## NiCoBaAs2 (space group I-4m2, no. 119)
SevenNet-0 (machine-learned potential) results
V/N: 20.2 Å3/atom

## Zr6NiGa2 (space group P-62m), at 2 GPa
GGA-PBEsol results
remark: without LO-TO splitting
highest-frequency Γ mode without LO–TO splitting: 228 1/cm

## Os4Al3Si (space group P4/mmm)
HISS results
DOS within ~0.2 eV of E_F: 0.444 states/eV per atom
Voigt–Reuss–Hill shear modulus: 152.2 GPa
Young's modulus E in the Hill approximation: 388.5 GPa
elastic stiffness c11: 486.4 GPa
elastic stiffness c12: 201.5 GPa
elastic stiffness c13: 191.8 GPa

## HgCd2MgTe4 (space group P-42m, no. 111), under 1 GPa pressure
r2SCAN+D3(BJ) results
V/N: 33.5 Å3/atom

## antifluorite magnesium silicide
PBEsol+D3(BJ) results
remark: without LO-TO splitting
highest-frequency Γ mode without LO–TO splitting: 301 1/cm
measured: highest zone-centre phonon 267 cm⁻¹ (at 300 K)

## B2NP (space group Pmn21), at 3 GPa
HSE results
computed min. direct gap: 1.644 eV

## Ga2InP3 (space group Imm2, no. 44)
AM05 results
computed min. direct gap: 1.296 eV

## MgLuCu3Ag (space group R3m)
PET-OMAD-S (machine-learned potential) results
remark: without LO-TO splitting
highest-frequency Γ mode without LO–TO splitting: 273 1/cm

## Mg2SSe (space group P3m1)
GGA-PBEsol results
remark: without LO-TO splitting
highest-frequency Γ mode without LO–TO splitting: 331 1/cm

## PbSnBa2O6 (space group Fm-3m, no. 225)
sX-LDA results
electron effective mass: 0.16 m_e

## Rb4ClBr3 (space group Pm-3m)
HSE results
ΔH_f: -1.96 eV per atom

## Ti2Ta2GeSi (space group P4mm, no. 99)
r²SCAN results
mass density: 9.768 g cm⁻³
average nearest-neighbor distance: 2.610 Å
cell parameter a: 3.613 Å
cell parameter along the c axis: 7.270 Å
average distance from the Ta site to its 5 nearest neighbors: 2.668 Å

## zinc metavanadate (ZnV2O6) (space group Amm2, no. 38)
r2SCAN+D3(BJ) results
computed min. direct gap: 1.954 eV
measured: ZnV2O6 (C2/m): smallest direct gap 2.6 eV (powder, diffuse reflectance)

## NiScAs (space group F-43m, no. 216)
DFT-LDA results
bulk modulus K: 140 GPa

## CIN (space group R3m, no. 160)
PET-MAD-S 1.6+D3(BJ) (machine-learned potential) results
lowest zone-centre optic mode frequency (negative when imaginary): 122.0 1/cm

## LiNbO3-type zinc metagermanate, [1-100]–[11-20] shear strain: +1.8%
DFT-LDA results
computed min. direct gap: 1.800 eV